Calculated properties

| Formula | Space group | System | experiment | Method | Remark | Result |
|---|---|---|---|---|---|---|
| Ba₂Mg₂Sb₂O | P6₃/mmc | neutral vacant antimony site, supercell of 42 atoms | - | TASK | doubtful | computed max. energy gap near EF 0.772 eV |
| GaAl3B4CN7 | P1 | close pair | - | HISS | doubtful: the cells may differ in a second way, such as a distortion that only some of them made, so their differences needn't come from the stated change | computed max. energy gap near EF 4.447 eV; computed HOMO-LUMO gap 4.447 eV |
| LiAlSi₂O₆ | C222 | neutral aluminum self-interstitial, supercell of 40 atoms | - | optB88-vdW | - | computed max. energy gap near EF 2.685 eV; computed HOMO-LUMO gap 0.702 eV |
| delafossite YCuO₂ | R-3m | silver atom occupying a copper lattice site, 1/7 substitution | undoped YCuO2 (phase not stated): optical gap 3.5 eV | r2SCAN | - | computed max. energy gap near EF 2.929 eV; computed HOMO-LUMO gap 2.929 eV |
| CsMg₂Zn₂As₃ | Pmmm | neutral interstitial helium atom, supercell of 32 atoms | - | PBEsol | - | computed max. energy gap near EF 0.743 eV; computed HOMO-LUMO gap 0.743 eV |
| sinoite (Si₂N₂O) | - | - | - | HSE12 | - | computed max. energy gap near EF 7.065 eV; computed HOMO-LUMO gap 7.065 eV |
| Sb4O5Br2 | P21/c | - | band gap 3.4 eV (powder, UV-vis absorption edge) | DD-PBE0 | - | computed max. energy gap near EF 3.639 eV; computed HOMO-LUMO gap 3.639 eV |
| In₅Ga₃Te₄Se₄ | Pm | bromine atom occupying a tellurium lattice site (site 4 of 4), 1/8 substitution | - | HSE06+D3(BJ) | doubtful | computed max. energy gap near EF 0.638 eV; total spin magnetic moment of the cell 0.000 μB; maximum local spin moment 0.000 μB |
| TeO2 | C2/c | Sc substituting for Te, 1 in 8 | undoped TeO2 (amorphous): optical gap 3.79 eV (bulk glass) | MGGAC | - | computed max. energy gap near EF 3.148 eV; computed HOMO-LUMO gap 0.000 eV |
| Sr₂LuBiO₆ | C2/m | calcium atom occupying a lutetium lattice site, 1/4 substitution | - | BLYP | - | computed max. energy gap near EF 2.004 eV; computed HOMO-LUMO gap 0.000 eV |
| AgAsO₃ | R-3 | copper atom occupying a silver lattice site, 1/8 substitution | - | HSE06 | doubtful | computed max. energy gap near EF 1.317 eV |
| pyrochlore Lu₂Sn₂O₇ | - | - | - | HLE16 | - | computed max. energy gap near EF 3.674 eV; computed HOMO-LUMO gap 3.674 eV |
| VPt₃S₄Se₄ | - | indium atom occupying a platinum lattice site (next to 3 S and 3 Se) in a sheet, 1/9 substitution | - | HSE06 | - | computed max. energy gap near EF 0.693 eV; computed HOMO-LUMO gap 0.693 eV; total spin magnetic moment of the cell 2 μB; maximum local spin moment 1.179 μB |
| BaZnP2O7 | P-1 | Sr substituting for Ba, 1 in 4 | - | HSE06 | doubtful: the cell isn't fully relaxed | computed max. energy gap near EF 6.426 eV; computed HOMO-LUMO gap 6.426 eV |
| LiGeSe₂ | P-1 | tellurium atom occupying a selenium lattice site (site 3 of 6), 1/24 substitution | undoped LiGeSe2 (P-1): band gap 2.08 eV (UV-visible-NIR diffuse reflectance) | DSH | - | computed max. energy gap near EF 2.284 eV; computed HOMO-LUMO gap 2.284 eV |
| MoO3 | P1 | - | MoO3 (Pnma): optical gap 3.05 eV | HSE06 | - | computed max. energy gap near EF 3.017 eV; computed HOMO-LUMO gap 3.017 eV |
| Ba₂GeSe₄ | P2₁/m | - | - | HSE06 | - | computed max. energy gap near EF 2.424 eV; computed HOMO-LUMO gap 2.424 eV |
| InAl₃AsSb₃ | Pm | neutral vacant indium site, supercell of 32 atoms | - | r2SCAN | - | computed max. energy gap near EF 0.263 eV; computed HOMO-LUMO gap 0.000 eV |
| Ga₃PAsSb | P3m1 | - | - | HSE12 | - | computed max. energy gap near EF 0.630 eV; computed HOMO-LUMO gap 0.630 eV |
| YZnGeN3 | Cc | Ga substituting for Ge, 1 in 6 | - | r2SCAN-L | - | computed max. energy gap near EF 2.218 eV; computed HOMO-LUMO gap 0.000 eV |
| Rb₂ScAgF₆ | Fm-3m | neutral silver-on-rubidium antisite, supercell of 30 atoms | - | HSE06 | doubtful: the cell's symmetry or starting geometry may have kept it from a lower structure | computed max. energy gap near EF 3.453 eV; computed HOMO-LUMO gap 3.453 eV |
| MgPb₂S₂Se | I4/mmm | - | - | optPBE-vdW | - | computed max. energy gap near EF 1.044 eV; computed HOMO-LUMO gap 1.044 eV |
| MgAl₂O₄ | I4₁/amd | - | - | AM05 | - | computed max. energy gap near EF 5.343 eV; computed HOMO-LUMO gap 5.343 eV |
| wurtzite-stannite Cu₂HgSiS₄ | - | tin atom occupying a copper lattice site, 1/8 substitution | - | LDA | - | computed max. energy gap near EF 0.488 eV; computed HOMO-LUMO gap 0.000 eV |
| AgFeS₂ | I-42d | - | AgFeS2 (I-42d): band gap 0.88 eV (nanostructure, optical measurements on nanowire ensembles) | PBE0 | - | computed max. energy gap near EF 2.590 eV; computed HOMO-LUMO gap 2.590 eV; maximum local spin moment 3.732 μB |
| B1 YN | - | ruthenium atom occupying an yttrium lattice site, dopant: Ru, 12.5% | undoped YN (Fm-3m): band gap 1.5 eV | HSE06 | doubtful: the run may have ended in a false, metastable or unconverged electronic or spin state | computed max. energy gap near EF 1.546 eV; computed HOMO-LUMO gap 0.000 eV |
| Rb₃KAg₂P₂ | Pm | - | - | HSE06 | - | computed max. energy gap near EF 1.825 eV; computed HOMO-LUMO gap 1.825 eV |
| ordered Cd₀.₇₅Hg₀.₂₅Se | Pm | -1.2% equibiaxial strain in (100) ∥ hexagonal {0001} | - | HSE06@PBE | - | computed max. energy gap near EF 1.054 eV; computed HOMO-LUMO gap 1.054 eV |
| YScIn₂N₄ | P2/m | neutral vacant nitrogen site (next to 3 In, 2 Sc and 1 Y), supercell of 32 atoms | - | HLE17 | - | computed max. energy gap near EF 0.855 eV; computed HOMO-LUMO gap 0.000 eV |
| Ga2S2Te | I41md | Be substituting for Ga, 1 in 16 | - | HISS | - | computed max. energy gap near EF 2.415 eV; computed HOMO-LUMO gap 0.874 eV; total spin magnetic moment of the cell 1 μB; maximum local spin moment 0.464 μB |
| Cs₂OsO₂F₄ | I4/mmm | - | - | PBEsol | - | computed max. energy gap near EF 2.106 eV; computed HOMO-LUMO gap 1.101 eV |
| Na₃Tl₂Br₅ | C2/m | neutral vacant bromine site (6-fold site), supercell of 30 atoms | - | LDA | doubtful: the moment doesn't fit the electron count, so bands are partly filled on this k-mesh | computed max. energy gap near EF 2.377 eV; computed HOMO-LUMO gap 0.000 eV |